DFT results

yavapaiite-type SrGeP2O8 in C2/m, monoclinic, [010] axis strained uniaxially by -0.5% by DFT-r2SCAN → static k value 10.5
barium antimonide (BaSb) in P-6m2, hexagonal by SG4 → atomic volume 41.3 Å³ per atom
indium gallium aluminum antimonide (InGa2AlSb4) in R3m, rhombohedral by DFT-PBEsol (remark: without LO-TO splitting) → highest Γ-point phonon frequency 314 cm-1
yttrium zirconium boride (YZrB4) in Immm, orthorhombic by DFT-PBEsol (remark: without LO-TO splitting) → highest Γ-point phonon frequency 731 cm-1
rubidium potassium copper oxide (Rb3KCu4O4) in Imm2, orthorhombic by DFT-PBEsol → vt (polycrystal) 1.453 km/s, θD from elastic constants 172.2 K
iron tetrafluoride in Cmmm, orthorhombic, [100] axis strained uniaxially by +1.5% by r²SCAN+rVV10 (remark: not the ground state) → unit cell dimension c 3.002 angstrom, mass density 3.634 g/cm3, mean distance to the closest neighbouring atom 1.795 angstrom, shortest F nearest-neighbour distance 1.703 angstrom, largest F–ligand distance in the first coordination shell 1.934 angstrom
Hf3TeSe8 in R-3m, rhombohedral by HSE12 → computed minimum direct band gap 1.923 eV
RbY2InS4 in P-6m2 by PBEsol+SOC → elastic modulus C13 28.01 GPa, elastic modulus C33 89.17 GPa, elastic modulus C44 25.38 GPa, Poisson's ratio (Hill) 0.261, polycrystalline P-wave velocity 4.484 km/s, vt (polycrystal) 2.552 km/s
intermetallic Ca3Al4Ga2 in P-62m, hexagonal by DFT-r2SCAN → formation energy from the elements -0.40 eV per atom
NbCoSi in F-43m by DD-RSH-CAM → computed minimum direct band gap 1.526 eV
VCrB2 in Amm2, at 5 GPa by DFT-HSE06 (remark: without LO-TO splitting) → highest Γ-point phonon frequency 818 cm-1
BiSrAsO6 in P312, trigonal, +2.4% biaxial strain parallel to (0001) by DFT-HSE06 (remark: without LO-TO splitting) → highest Γ-point phonon frequency 668 cm-1
intermetallic Zr4Pd4LiAg3 in Imm2, orthorhombic by PET-OMat-S (machine-learned potential) (remark: doubtful: the cell and its end members may not have kept one structure) → enthalpy of mixing ΔH_mix from the I4mm end members ZrPdAg and ZrPdLi -4.617 meV/atom
Cd2AsBr in I-42d by PET-OMAD-S (machine-learned potential) → atomic volume 30.5 Å³ per atom
VWSe2Te2 in P3m1 by DFT-r2SCAN → DOS within ~0.2 eV of EF 0.148 states/eV per atom, spin polarisation of the electronic states near the Fermi level 25.23 %, highest spin moment of any atom 1.149 Bohr magnetons
scandium molybdenum nitride (ScMoN3) in Ama2, orthorhombic, +4.5% (100) biaxial strain, out-of-plane dimension fixed by DFT-r2SCAN → ΔE vs. the undeformed cell 39.79 meV/atom, avg. in-plane stress (+ = tension) 9.259 GPa
Cd2GeSiN4 in I-4, tetragonal by PET-OMat-S (machine-learned potential) → frequency of the lowest Γ-point optical mode (negative values denote imaginary frequencies) 115.3 cm-1
intermetallic Hf4Nb4InSn in Cmmm, orthorhombic by r²SCAN+rVV10 → DOS within ~0.2 eV of EF 0.790 states/eV per atom
zinc blende aluminum phosphide in F-43m, cubic by DSH → computed minimum direct band gap 4.295 eV; vs experiment: smallest direct gap 3.62 eV (zincblende, 298 K)
intermetallic TiZnGa in P-6m2, hexagonal by DFT-r2SCAN → formation energy from the elements -0.39 eV per atom
indium aluminum nitride (InAl2N3) in P-3m1, trigonal by PBEsol on HSE06 bands+SOC → isotropically averaged electron mobility μe at room temperature 464.7 cm2/V·s, electron mobility (⊥ c, 300 K) 444.0 cm2/V·s, μe along c at room temperature 506.0 cm2/V·s, isotropically averaged hole mobility (T = 300 K) 47.24 cm2/V·s, μh,ab (300 K) 30.60 cm2/V·s, μh along c at room temperature 80.52 cm2/V·s
hafnium tantalum aluminum carbide (Hf2TaAlC4) in Pmmm, orthorhombic by DFT-HSE06 → atomic volume 11.5 Å³ per atom
magnesium cadmium telluride (MgCd4Te5) in I-4m2, tetragonal by AM05 → formation energy from the elements -0.45 eV per atom
PbLaSOCl in Pm, monoclinic by DFT-r2SCAN → atomic volume 26.3 Å³ per atom
HfHgAg2STe3 in Cm, monoclinic by DFT-r2SCAN → formation energy from the elements -0.44 eV per atom
TiSi2 in P6422 by RPA@r²SCAN → formation energy from the elements -0.45 eV per atom; vs experiment: TiSi2 (Fddd): formation enthalpy -160 kJ/mol (mass spectrometry)
intermetallic HfScAg8 in P4/m, tetragonal by DFT-r2SCAN → frequency of the lowest Γ-point optical mode (negative values denote imaginary frequencies) 80.23 cm-1
vanadium niobium phosphide (VNbP2) in P-3m1, trigonal by r²SCAN+SOC → DOS within ~0.2 eV of EF 0.540 states/eV per atom, Fermi velocity averaged over the Fermi surface 2.646 10⁵ m/s
In2Se5S in P1 by r²SCAN+D3(BJ) → CBM effective mass 0.32 mₑ
BaAu2HfSe3S in P1 by DFT-HSE06 → computed minimum direct band gap 1.966 eV, hole effective mass mh* harmonically averaged over directions 0.454 mₑ
MgGeF6 in Fm-3m by GW (G0W0 from r²SCAN) → computed energy band gap 11.17 eV
MoCs2OBr5 in I4mm, tetragonal, +1.5% biaxial strain parallel to (001) by N12-SX → total magnetic moment per atom 0.11 μB per atom